Computed values

According to PBE+U, V3AsO7 in R3m has a volume per atom of 12.9 Å3/atom.
At the PBEsol level, trigonal Zr₃CN₂ in P3̄m1 ((0001) in-plane biaxial strain of +2%) shows a volume per atom of 12.5 Å3/atom.
At the AM05 level, ideal β-cristobalite GeO₂ ((110) in-plane biaxial strain of +2%) shows a volume per atom of 21.9 Å3/atom. When unstrained GeO2 (P42/mnm) is measured, the volume is 9.22 Å³/atom (diffraction).
At the r2SCAN level, hcp Cu in P63/mmc shows a volume per atom of 11.5 Å3/atom. In the lab, Cu (Fm-3m) shows a volume of 11.81 Å³/atom (diffraction).